titanium dioxide (TiO$_2$) in P3$_1$21, on the lattice of SnO2 by PBEsol → lowest optical phonon frequency at Γ (imaginary shown as negative) 96.61 cm⁻¹, orientationally averaged electronic relative permittivity ε$_r$,∞ 3.976, mean long-wavelength refractive index 1.994, Δn (n$_e$ − n$_o$) 0.139; vs expt.: unstrained TiO2 (phase not stated): refractive index 2.72 (powder, at 589 nm, pigment); unstrained TiO2 (rutile, P42/mnm): electronic permittivity 7.37 (weighted mean over directions), size of the birefringence 0.287 (mean value)
trigonal W2SSeTe2 in P3m1, No. 156, (0001) in-plane biaxial strain of -3% by r²SCAN+D3(BJ) → (0001) out-of-plane strain 1.314 %
CaMn$_2$SbBi in P3m1 by LDA (remark: doubtful) → electronic DOS in a window of about ±0.2 eV centered on the Fermi energy 0.507 states/eV per atom
Ge$_2$C$_3$ in R3m by r2SCAN → electronic DOS in a window of about ±0.2 eV centered on the Fermi energy 0.146 states/eV per atom
Sn$_2$CGe in Pmn2$_1$, at 2 GPa by PET-OMat-S (machine-learned potential) → volume per atom 21.6 Å³ per atom
Cd2PI in P3m1 by HSE06 → computed VBM–CBM gap 0.77 eV
MnFe$_3$ in Pmm2 by PW91 → volume per atom 10.3 Å³ per atom
zinc-blende indium antimonide, +2% biaxial strain in the (111) plane by PBE+D4 → volume per atom 36.3 Å³ per atom; vs expt.: unstrained InSb (F-43m): volume 33.85 Å³/atom (diffraction)
ZnNi2O4 in Imma, -0.75% uniaxial strain along [100] by PBEsol → lattice parameter a 5.673 angstrom, unit cell dimension b 5.699 angstrom, cell length c 8.392 angstrom, density ρ 6.040 g/cm^3, average nearest-neighbour interatomic distance 1.919 angstrom, minimum first-shell distance around O 1.912 angstrom
lead metastannate (PbSnO$_3$) in P4mm by PBE → volume per atom 14.6 Å³ per atom; vs expt.: PbSnO3 (Fd-3m): volume 15.39 Å³/atom (diffraction)
ZnS in P63mc, -0.8% biaxial strain in the (0001) plane by PET-MAD-S 1.6 (machine-learned potential) → volume per atom 19.4 Å³ per atom; vs expt.: unstrained ZnS (4-layer polytype, P63mc): volume 19.81 Å³/atom (diffraction)
ScZn$_2$Ge$_2$ in I4/mmm by r²SCAN+rVV10 → electronic DOS in a window of about ±0.2 eV centered on the Fermi energy 0.307 states/eV per atom
HfTeO$_4$ in Cmmm by MACE-MPA-0 (machine-learned potential) → volume per atom 13.7 Å³ per atom
Co$_6$FeNi$_7$ in P4/mmm by PET-OMat-S (machine-learned potential) → E$_f$ 0.11 eV/atom
MgSnN2 in R3m by MACE-MPA-0 (machine-learned potential) → volume per atom 14.6 Å³ per atom
Ti in P6/mmm by PBEsol → electronic DOS in a window of about ±0.4 eV centered on the Fermi energy 1.121 states/eV per atom